Task: estimate the SCAN result for rhombohedral MnO (R-3m) (+2% axial strain in the [11-20] direction).
Answer: theoretical bandgap 1.67 eV
In the lab, unstrained MnO (Fm-3m) shows a band gap of 4.1 eV (powder, O K-edge x-ray emission and absorption).

Q: What does MACE-MPA-0 (machine-learned potential) give for monoclinic MgPd2Sr2 (C2/c) (remark: without LO-TO splitting)?
A: The highest Γ-point phonon frequency is 230 cm⁻¹.

Q: What does AM05 give for trigonal GaBN2 (P3m1)?
A: The theoretical bandgap is 3.40 eV.

Task: estimate the DFT-PBEsol result for rhombohedral Cu2AgCo (R3m).
Answer: theoretical bandgap 0.00 eV